Computed values

cubic O7 Sn2 Ta2 [Fd-3m] by r2SCAN0 => theoretical bandgap 3.2 eV
Pb3Bi2S6 [Cmcm] by revPBE (remark: it relaxed far from the starting structure) => unit-cell edge length a 4.171 Å, cell length b 13.835 Å, lattice parameter c 21.111 Å; vs lab value: a = 4.09, b = 13.58, c = 20.51 Å (diffraction, on the paper's own axes)